First-principles data

crystal	space group	system	method	remark	result	experiment
SbP4TaO10	#7	(010) plane strained biaxially by -1.5%	GGA-PBE	-	energy relative to the unstrained cell 1.147 meV/atom; mean in-plane stress, positive in tension -0.756 GPa	-
InGaAl2O6	#8	(010) plane strained biaxially by -1.5%	PET-OMat-S (machine-learned potential)	-	energy relative to the unstrained cell 5.248 meV/atom; mean in-plane stress, positive in tension -5.044 GPa	-
La2ScFeO6	#123	-	DFT-LDA	-	net magnetic moment 0.22 μB per atom	-
GaIn3Sb4	#38	[010] axis strained uniaxially by +1.2%	r²SCAN	-	energy relative to the unstrained cell 0.984 meV/atom; uniaxial stress, positive in tension 0.788 GPa	-
SnGe2SiO8	#12	-	DFT-LDA	-	hole mass (harmonic mean over directions) 1.361 m_e; shear modulus (Hill average) 140.3 GPa; Young's modulus (Hill average) 354.3 GPa	-
L12 Pt3In	#221	-	PBE+rVV10L	-	formation energy -0.36 eV per atom	-
Li4BaMgSi2	#25	(100) plane strained biaxially by -2.4%	GGA-PBEsol	-	lattice constant a 4.527 Å; lattice constant b 6.105 Å; lattice constant c 5.701 Å; density 2.588 g/cm³; mean distance to the nearest neighbour 2.682 Å; shortest distance from Mg to its first shell of neighbours 2.892 Å	-
Ag6STeI2	#5	-	GGA-PBE	-	lattice constant a 7.143 Å; lattice constant b 7.372 Å; lattice constant c 10.21 Å; density 6.553 g/cm³; mean distance to the nearest neighbour 2.688 Å; β of the conventional cell 91.42 °	-
AuAlF4	#65	fixed AgAlF4 cell	MS2	-	mean electron effective mass 0.67 electron masses	-
K2CoI4	#11	-	GGA-PBEsol	-	volume 39.0 Å³ per atom	-
In2Al5AsSb4P2	#8	[100] axis strained uniaxially by +0.5%	GGA-PBEsol	-	volume 26.8 Å³ per atom	-
α-cristobalite SiO2	#92	(001) plane strained biaxially by +0.75%	GGA-PBEsol	-	lowest optical phonon at the zone centre (negative if imaginary) 38.70 cm⁻¹; mean electronic relative permittivity 2.232; long-wavelength refractive index (mean over directions) 1.494; birefringence (extraordinary less ordinary index) -0.005	unstrained SiO2 (P41212): electronic permittivity = 2.2 (along c); unstrained SiO2 (cristobalite, P41212): refractive index = 1.49 (at 589 nm, single listed index); unstrained SiO2 (α-cristobalite, P41212): size of the birefringence = 0.003 (single crystal, average value for the natural mineral)
Ba2Hf2P3Cl3	#187	(0001) plane strained biaxially by -3%	PET-OMAD-S (machine-learned potential)	-	volume 22.6 Å³ per atom	-
ZnSnO3	#155	-	GGA-PBEsol	-	density 6.739 g/cm³; mean distance to the nearest neighbour 2.033 Å; lattice constant a 5.278 Å; lattice constant c 14.22 Å; mean distance from the Sn site to its 6 nearest neighbours 2.092 Å	-
SiC	#166	-	PET-OMat-S (machine-learned potential)	-	bulk modulus 173 GPa	SiC (phase not stated): bulk modulus = 213.1 GPa (ceramic, hot-pressed, sample density 3.177 g/cm3, ultrasonic)
PtNiGe2	#31	(001) plane strained biaxially by +0.5%	r2SCAN+rVV10	-	density of states within about 0.2 eV of the Fermi level 0.309 states/eV per atom	-
Cu3Sn	#194	-	GGA-PBEsol	-	density of states within about 0.2 eV of the Fermi level 0.251 states/eV per atom	-
GeSi7	Pm	-	r2SCAN+SOC	-	theoretical band gap 0.49 eV	-
BiMn2AsO6	#146	fixed BiMn2SbO6 cell	GGA-PBE	-	net magnetic moment 0.80 μB per atom	-
MgCdS2O8	#38	-	SevenNet-l3i5 (machine-learned potential)	-	shear modulus (Hill average) 24.01 GPa; Young's modulus (Hill average) 63.33 GPa	-
Ta2O5	#8	[001] axis strained uniaxially by -1.6%	SevenNet-0 (machine-learned potential)	-	volume 13.1 Å³ per atom	unstrained Ta2O5 (Pmmm): volume = 12.73 Å³/atom (diffraction)
YSc2In3N6	#8	-	r²SCAN	-	volume 12.6 Å³ per atom	-
RuMo2Si6	#164	at 6 GPa	PBEsol+SOC	-	density of states within about 0.2 eV of the Fermi level 0.535 states/eV per atom	-
TaVMoSi6	#3	(001) plane strained biaxially by +1.2%	GGA-PBEsol	-	density of states within about 0.2 eV of the Fermi level 0.431 states/eV per atom	-
Na3H6TaO7	#146	biaxially strained by +2.4% in the (0001) plane, cell otherwise fixed	HSE	-	theoretical band gap 5.78 eV	-
Te2Ta2S9	#43	-	r²SCAN	doubtful: it includes the strain energy of another functional's geometry	formation energy -0.45 eV per atom	-
SbInSeTe2	-	sheet	HSEsol	doubtful	ionization potential 5.39 eV	-
Ti2CN	#123	(001) plane strained biaxially by +3%	LDA (VWN)	-	density of states at the Fermi level 0.339 states/eV per atom; mean Fermi velocity 5.725 10⁵ m/s	-
Cu2InAlO4	#10	(001) plane strained biaxially by -2.4%	PBEsol+U	doubtful	hole mass (harmonic mean over directions) 1.201 m_e	-
WMoO6	P4/mmm	at 3 GPa	r²SCAN	-	change in volume -1.194 %	-
Ta2Nb2CN3	#156	-	GGA-PBE	-	volume 10.8 Å³ per atom	-
CdSnO2	#99	-	SevenNet-l3i5 (machine-learned potential)	doubtful: it includes the strain energy of another functional's geometry	formation energy -0.99 eV per atom	-